| Formula | Symmetry | Case | lab value | Theory | Remark | Result |
|---|---|---|---|---|---|---|
| Ag2AlCo2GaO6 | Pmm2 | - | - | HSE06 | not the ground state | largest spin moment on one atom 2.519 μB |
| PbO-type FeTe | - | two-dimensional crystal, layer number N = 1 | - | rev-vdW-DF2 | - | largest spin moment on one atom 1.887 μB |
| CdCl2-type Cl2Ni | R-3m | - | ordered moment 2.11 μB (for Ni) | PBE+D3(BJ) | - | largest spin moment on one atom 1.472 μB |
| Co3Zn2O8 | P63mc | - | - | LDA+U | - | largest spin moment on one atom 0.749 μB |
| CrLaO3 | Pnma | - | ordered moment 2.45 μB (for Cr, 4.2 K) | RPBE | not the ground state | largest spin moment on one atom 2.597 μB |
| AlAs3BGa | P3m1 | neutral gallium vacancy, 24-atom supercell | - | r²SCAN | - | largest spin moment on one atom 0.246 μB |
| FeLa2O2S2 | C2/m | (010) surface, 3.9-Å-thick slab | - | PBEsol | - | largest spin moment on one atom 3.173 μB |
| ordered CdS0.5Se0.5 | P3m1 | neutral cadmium vacancy (next to 1 S and 3 Se), 32-atom supercell | - | PBEsol | - | largest spin moment on one atom 0.019 μB |
| Hf2Zr4TiNbO16 | Imm2 | - | - | PBEsol | - | largest spin moment on one atom 0.333 μB; energy of mixing from HfZr2TiO8 and HfZr2NbO8 in the Cmm2 structure -4.949 meV/atom |
| MnS | R-3m | - | MnS (α, Fm-3m): ordered moment 5 μB (for Mn, low temperature, neutron diffraction) | SCAN | - | largest spin moment on one atom 4.349 μB |
| As2FeLi2MnO8 | Pmc21 | - | - | r²SCAN | not the ground state | largest spin moment on one atom 4.189 μB; energy of mixing from LiMnAsO4 and LiFeAsO4 in the Pnma structure 1.528 meV/atom |
| As2Co2Sr | I4/mmm | (101) surface, 3.8-Å-thick slab | - | RPBE | - | largest spin moment on one atom 0.890 μB |
| HfN4Si2 | Cc | nitrogen-site carbon (site 1 of 4), 1 out of 16 | - | RPBE | - | largest spin moment on one atom 0.191 μB |
| orthorhombic BCr | - | (001) surface, 15.9-Å-thick slab | - | PBEsol | doubtful: differences from other cells or methods may come from unequal k-meshes, smearings or other settings | largest spin moment on one atom 1.074 μB |
| Ge3Si3N8 | C2 | O substituting for N (site 1 of 4), 6.25% O | - | LDA | - | largest spin moment on one atom 0.588 μB |
| Bi2ClO4Y | P4/mmm | bismuth-site cadmium, x_Cd = 25% | - | r²SCAN | - | largest spin moment on one atom 0.163 μB |
| CrNbO4 | I-4m2 | (100) surface, 3.9 Å film | - | r²SCAN | - | largest spin moment on one atom 2.823 μB |
| orthorhombic BaSi2 | - | neutral barium vacancy (9-fold site), 24-atom supercell | - | WC | - | largest spin moment on one atom 0.013 μB |
| In2NP | P-4m2 | neutral phosphorus vacancy, 32-atom supercell | - | PBE | - | largest spin moment on one atom 0.048 μB |
| NiCu | P-6m2 | - | - | LDA | doubtful | largest spin moment on one atom 0.000 μB |
| AsCMnNa3O7 | P21/m | - | - | HSE06 | - | largest spin moment on one atom 4.587 μB |
| TiBrCl | P4/nmm | (100) surface, 11.5 Å film | - | HSEsol | - | largest spin moment on one atom 1.751 μB |
| CuPt-ordered In0.5Ga0.5Sb | - | neutral antisite gallium on the antimony sublattice (next to 1 Ga and 3 In), 28-atom supercell | - | HSEsol | - | largest spin moment on one atom 0.000 μB |
| β-Si3N4 | P63/m | neutral Si vacancy, 28-atom cell | - | r²SCAN | doubtful | largest spin moment on one atom 0.694 μB |